DFT results

PuSn3 (Pm-3m)
functional: PBEsol
remark: not the ground state
crystal density: 10.29 g/cc
⟨dNN⟩: 3.248 angstrom
unit-cell edge length a: 4.593 angstrom
mean distance d_avg of the 12 nearest atoms from the Sn site: 3.248 angstrom
experiment: density = 9.96 g/cm³ (AuCu3 type, from X-ray cell), a = 4.63 Å

AlCoSe3 (Cmc2_1)
functional: r2SCAN
crystal density: 5.713 g/cc
⟨dNN⟩: 2.418 angstrom
unit-cell edge length a: 3.625 angstrom
b lattice parameter: 18.96 angstrom
cell parameter along the c axis: 5.460 angstrom
mean distance d_avg of the 6 nearest atoms from the Al site: 2.551 angstrom

Cd2LaPt (Cmcm)
functional: r2SCAN
crystal density: 9.942 g/cc
⟨dNN⟩: 2.882 angstrom
unit-cell edge length a: 4.303 angstrom
b lattice parameter: 10.11 angstrom
cell parameter along the c axis: 8.580 angstrom
mean distance d_avg of the 12 nearest atoms from the Cd site: 3.222 angstrom

Au4Ca5Ga (P4/mmm)
functional: r2SCAN
crystal density: 7.408 g/cc
⟨dNN⟩: 3.127 angstrom
unit-cell edge length a: 3.631 angstrom
cell parameter along the c axis: 17.98 angstrom
mean distance d_avg of the 14 nearest atoms from the Ga site: 3.361 angstrom

GeHfO10Zr3 (R3m)
functional: r2SCAN
crystal density: 7.187 g/cc
⟨dNN⟩: 2.125 angstrom
unit-cell edge length a: 3.569 angstrom
cell parameter along the c axis: 43.04 angstrom
mean distance d_avg of the 8 nearest atoms from the Ge site: 2.092 angstrom

Fe2MnPdPt2 (P4mm)
functional: r2SCAN
remark: not the ground state
crystal density: 12.91 g/cc
⟨dNN⟩: 2.678 angstrom
unit-cell edge length a: 2.786 angstrom
cell parameter along the c axis: 10.99 angstrom
mean distance d_avg of the 12 nearest atoms from the Pt site: 2.719 angstrom

Al2CoCrRh4 (P4/mmm)
functional: PBEsol
crystal density: 9.201 g/cc
⟨dNN⟩: 2.565 angstrom
unit-cell edge length a: 4.185 angstrom
cell parameter along the c axis: 5.942 angstrom
mean distance d_avg of the 8 nearest atoms from the Co site: 2.563 angstrom

Zr3Ga5 (Pmmm)
functional: r2SCAN
crystal density: 7.168 g/cc
⟨dNN⟩: 2.828 angstrom
unit-cell edge length a: 3.987 angstrom
b lattice parameter: 4.163 angstrom
cell parameter along the c axis: 8.686 angstrom
mean distance d_avg of the 12 nearest atoms from the Zr site: 2.962 angstrom

Nb5Ag3 (C2/m)
functional: r2SCAN
crystal density: 9.194 g/cc
⟨dNN⟩: 2.631 angstrom
unit-cell edge length a: 10.19 angstrom
b lattice parameter: 4.736 angstrom
cell parameter along the c axis: 6.459 angstrom
interaxial angle β in the conventional cell: 114.0 °

AgAl4Co2Ir (C2)
functional: PBEsol
crystal density: 8.432 g/cc
⟨dNN⟩: 2.522 angstrom
unit-cell edge length a: 7.199 angstrom
b lattice parameter: 12.64 angstrom
cell parameter along the c axis: 7.199 angstrom
interaxial angle β in the conventional cell: 108.5 °

KP2TlZn2 (P-3m1)
functional: PBEsol
crystal density: 5.195 g/cc
⟨dNN⟩: 2.671 angstrom
unit-cell edge length a: 4.022 angstrom
cell parameter along the c axis: 9.950 angstrom
mean distance d_avg of the 18 nearest atoms from the K site: 3.637 angstrom

cadmium(II) telluride (Pnma)
functional: rev-vdW-DF2
crystal density: 5.908 g/cc
⟨dNN⟩: 2.804 angstrom
unit-cell edge length a: 9.283 angstrom
b lattice parameter: 4.552 angstrom
cell parameter along the c axis: 6.387 angstrom
mean distance d_avg of the 3 nearest atoms from the Cd site: 2.813 angstrom
experiment: CdTe (cubic, F-43m): density = 5.86 g/cm³

Se7Sn3TaTe (Pm)
functional: rVV10
crystal density: 6.114 g/cc
⟨dNN⟩: 2.720 angstrom
unit-cell edge length a: 6.162 angstrom
b lattice parameter: 3.841 angstrom
cell parameter along the c axis: 13.97 angstrom
interaxial angle β in the conventional cell: 90.33 °

MoPt14V (Imm2)
functional: r2SCAN
crystal density: 19.69 g/cc
⟨dNN⟩: 2.734 angstrom
unit-cell edge length a: 5.510 angstrom
b lattice parameter: 9.218 angstrom
cell parameter along the c axis: 9.557 angstrom
mean distance d_avg of the 12 nearest atoms from the Pt site: 2.780 angstrom

ordered Hg0.5Cd0.5S0.75Te0.25 (P4mm)
functional: r2SCAN
crystal density: 7.368 g/cc
⟨dNN⟩: 2.645 angstrom
unit-cell edge length a: 3.848 angstrom
cell parameter along the c axis: 12.93 angstrom
mean distance d_avg of the 6 nearest atoms from the Hg site: 2.948 angstrom

GeO3Zr (R3m)
functional: HSE06
crystal density: 4.917 g/cc
⟨dNN⟩: 1.974 angstrom